Simulation summary

HgCuAs (P4/nmm), at 1.5 GPa by vdW-DF-C09 → volume 18 Å^3/atom
wurtzite beryllium selenide, biaxially strained by -1.5% in the (0001) plane by r2SCAN meta-GGA → volume 17 Å^3/atom
AlIn3As4 (Cm, #8) by CHGNet 0.3.0 (machine-learned potential) → volume 28 Å^3/atom
Rb2FBr (P4/mbm, #127), ε_[100] = +0.5%, uniaxial by WC → volume 30 Å^3/atom
RbH8InN4 (P4/n, #85) by PET-MAD-S 1.6+D3(BJ) (machine-learned potential) → volume 11 Å^3/atom
Mo3W2Ta2 (C2/m, #12) by EAM (force field) → volume 16 Å^3/atom
Ti3C2Al (P63/mmc, #194) by PET-MAD-S 1.6 (machine-learned potential) → volume 13 Å^3/atom
AlAu2In3Sb6 (C222, #21) by r2SCAN meta-GGA → volume 32 Å^3/atom
Ge5SnSiC5 (Pm, #6) by DFT (PBEsol) → volume 14 Å^3/atom
FeNi3 (R-3m, #166), ε_[11-20] = -1%, uniaxial by EAM (force field) → volume 11 Å^3/atom [measured: unstrained FeNi3 (Pm-3m): volume 11.14 Å³/atom (diffraction)]
2H-tungsten(IV) selenide by optB88-vdW → volume 22 Å^3/atom [measured: volume 20.26 Å³/atom (diffraction)]
Cu2CaGe2 (I4/mmm, #139) by PET-OMAD-S (machine-learned potential) → volume 17 Å^3/atom
AuPd3 (I4/mmm, #139) by DFT (PBEsol) → volume 15 Å^3/atom
Cu2FeSnS4 (copper iron tin sulphide) (Fmm2, #42), biaxially strained by +4.5% in the (100) plane by PET-OMat-S (machine-learned potential) → volume 21 Å^3/atom [measured: unstrained Cu2FeSnS4 (P-42m): volume 19.84 Å³/atom (diffraction)]
In5Zn (R32, #155), biaxially strained by +0.5% in the (0001) plane by r2SCAN meta-GGA → volume 25 Å^3/atom
wurtzite GaAs (P63mc) by PBE+D4 → volume 23 Å^3/atom [measured: GaAs (F-43m): volume 22.59 Å³/atom (diffraction)]
CaKCO3F (P-6m2, #187), biaxially strained by +1% in the (0001) plane by r2SCAN meta-GGA → volume 15 Å^3/atom [measured: unstrained CaKCO3F (P-6m2): volume 14.34 Å³/atom (295 K, diffraction)]
CoFeLa2Si2 (P-4m2, #115), biaxially strained by -2.25% in the (001) plane by PET-OMat-S (machine-learned potential) → volume 21 Å^3/atom
Pt2LaSi2 (I4/mmm, #139) by CHGNet 0.3.0 (machine-learned potential) → volume 19 Å^3/atom
Ga3AlN4 (Cm), +1.5% uniaxial strain along [001] by SevenNet-0 (machine-learned potential) → volume 12 Å^3/atom
Ga2CO (P3m1, #156), under 10 GPa pressure by DFT (PBE) → volume 12 Å^3/atom
Ti (Im-3m), at 3 GPa by DFT (PBEsol) → volume 16 Å^3/atom [measured: Ti (Im-3m) at ambient pressure: volume 17.68 Å³/atom (298 K, diffraction)]
AlInSc2N4 (R-3m, #166), ordering with R-3m symmetry, 20% of pairs unlike by DFT (PBEsol) → volume 11 Å^3/atom
AlB2N3 (Fmm2, #42), under 3 GPa pressure by DFT-LDA → volume 9 Å^3/atom